Computed values

When Li2GeWSe6 (R3, No. 146) is calculated with rev-vdW-DF2 (remark: doubtful: it includes the strain energy of another functional's geometry), the formation energy is -0.43 eV per atom.
When Ti3V2N5 (R-3m, No. 166) (at 10 GPa) is calculated with r2SCAN meta-GGA (remark: doubtful), the density of states within about 0.2 eV of the Fermi level is 0.467 states/eV per atom.
When CSiO4 (C2221, No. 20) is calculated with SevenNet-l3i5+D3(BJ) (machine-learned potential), the volume is 10.4 Å³ per atom.
When WMoO6 (Pm) (-1.2% uniaxial strain along [010]) is calculated with PBE0@PBE, the calculated band gap is 3.85 eV.
We ran DFT (PBE) on BaSrTiRuO6 (P4mm, No. 99) (-2.25% biaxial strain in the (110) plane) and found that its lattice constant a is 3.959 Å, its lattice constant c is 7.863 Å, its density is 6.335 g/cm³, its mean distance to the nearest neighbour is 2.112 Å, its shortest distance from O to its first shell of neighbours is 1.889 Å and its longest distance from O to its first shell of neighbours is 2.021 Å.
When ordered Mg2Zr0.5Hf0.5O4 (C2/m, No. 12) is calculated with DFT (PBEsol), the volume is 11.7 Å³ per atom.
We ran DFT-LDA on ordered Sn0.25Ge0.75Se (Pm, No. 6) (remark: doubtful: it includes the strain energy of another functional's geometry) and found that its formation energy is -0.25 eV per atom.
We ran PBE+D3(BJ) on beta-SiC and found that its energy relative to the P63mc (form 1) structure is 0.28 meV/atom.
We ran vdW-DF-cx on NaMo6Se8 (R-3) (+1% biaxial strain in the (10-10) plane) and found that its calculated band gap is 0.00 eV.
We ran DFT-LDA on rock-salt InN (Fm-3m) and found that its volume is 12.4 Å³ per atom. Measurements on InN (P63mc) find a volume of 15.39 Å³/atom (diffraction).
We ran PET-OMat-S (machine-learned potential) on InPb (Pm-3m, No. 221) and found that its shear modulus (Hill average) is 6.30 GPa, its Young's modulus (Hill average) is 17.86 GPa, its elastic constant C11 is 37.30 GPa, its elastic constant C12 is 35.09 GPa, its elastic constant C44 is 16.09 GPa and its Poisson's ratio (Hill average) is 0.417.
When Ag6GaSb (Pmm2, No. 25) is calculated with SevenNet-l3i5 (machine-learned potential), the shear modulus (Hill average) is 9.86 GPa, the Young's modulus (Hill average) is 28.41 GPa, the Poisson's ratio (Hill average) is 0.441, the longitudinal speed of sound in a polycrystal is 3.182 km/s, the transverse speed of sound in a polycrystal is 1.034 km/s and the elastic Debye temperature is 131.6 K.
When Ta3Mo2 (Fmmm) is calculated with SevenNet-l3i5 (machine-learned potential), the formation energy is -0.06 eV per atom.
When SiS2-type BeCl2 (-2% biaxial strain in the (100) plane) is calculated with r²SCAN+D3(BJ) (remark: doubtful), the hole mass (harmonic mean over directions) is 2.918 m_e.
When BiRuO3 (P4mm, No. 99) is calculated with LAK, the calculated band gap is 0.00 eV.
When YInN2 (R-3m, No. 166) is calculated with DFT-LDA, the elastic Debye temperature is 496.2 K.
When anti-Ruddlesden-Popper Ca4P2O is calculated with r2SCAN meta-GGA, the elastic constant C33 is 130.9 GPa, the elastic constant C44 is 43.54 GPa, the Poisson's ratio (Hill average) is 0.208, the longitudinal speed of sound in a polycrystal is 7.104 km/s, the transverse speed of sound in a polycrystal is 4.312 km/s and the elastic Debye temperature is 508.2 K.
We ran rev-vdW-DF2 on AlBN2 (P-62m, No. 189) (at 1 GPa) and found that its lattice constant a is 4.890 Å, its lattice constant c is 6.265 Å, its density is 2.527 g/cm³, its mean distance to the nearest neighbour is 1.555 Å, its shortest distance from Al to its first shell of neighbours is 1.744 Å and its longest distance from Al to its first shell of neighbours is 1.872 Å.
When SrTiNi2Sb2 (R3m, No. 160) is calculated with PET-OMat-S (machine-learned potential) (remark: without LO-TO splitting), the highest zone-center phonon frequency is 274 cm⁻¹.
We ran PBE0@PBE on a freestanding sheet of Ga3Te2Se (+4.5% biaxial strain in its plane) (remark: doubtful) and found that its electron affinity is 3.77 eV.
When ordered GaAs0.6Sb0.4 (R3m, No. 160) (-0.5% biaxial strain in the (0001) plane) is calculated with SevenNet-0 (machine-learned potential), the energy relative to the unstrained cell is 0.328 meV/atom and the mean in-plane stress, positive in tension is -0.412 GPa.
We ran DFT (PBE) on orthorhombic NiGe and found that its density of states within about 0.2 eV of the Fermi level is 0.297 states/eV per atom.
When HfTi5Si6 (Pmmm, No. 47) (at 5 GPa) is calculated with r2SCAN meta-GGA, the longest distance from Ti to its first shell of neighbours is 2.862 Å and the change in volume is -3.583 %.
We ran r²SCAN+SOC on Hf2Ru5N7 (C2/m) and found that its density of states within about 0.4 eV of the Fermi level is 0.398 states/eV per atom.
We ran SevenNet-l3i5 (machine-learned potential) on ScB2N3 (Cmc21, No. 36) and found that its volume is 7.9 Å³ per atom.
We ran GW (G0W0@PBE) on cubic perovskite BaTiO3 (at 4.5 GPa) and found that its calculated smallest direct gap is 3.192 eV. When BaTiO3 (Pm-3m) at ambient pressure is measured, the band gap is 3.41 eV (thermal gap from high-temperature equilibrium conductivity (above 600 C), conductivity minimum vs PO2).
We ran DFT (PBEsol) on Cr2ZrTiN4 (Pmm2) (+1% uniaxial strain along [010]) and found that its net magnetic moment is 0.54 μB per atom.
When a sheet of MgP2SnS6 (+1.6% biaxial strain in its plane) is calculated with HSE06@PBE, the calculated band gap is 2.67 eV.
We ran DFT (PBEsol) on SnPb5Si2 (Cm, No. 8) and found that its density of states within about 0.2 eV of the Fermi level is 0.255 states/eV per atom.
We ran PBE+D3(BJ) on In3P2As (Imm2) and found that its calculated band gap is 0.30 eV.
We ran CHGNet 0.3.0 (machine-learned potential) on Ta2O5 (Pmmn) (-1% biaxial strain in the (001) plane) and found that its energy relative to the unstrained cell is 4.165 meV/atom and its mean in-plane stress, positive in tension is -4.212 GPa.
We ran DFT (PBEsol) on CeGdCuO4 (Cmcm, No. 63) and found that its density is 7.966 g/cm³, its mean distance to the nearest neighbour is 2.148 Å, its lattice constant a is 5.506 Å, its lattice constant b is 11.67 Å, its lattice constant c is 5.513 Å and its mean distance from the Ce site to its 8 nearest neighbours is 2.437 Å.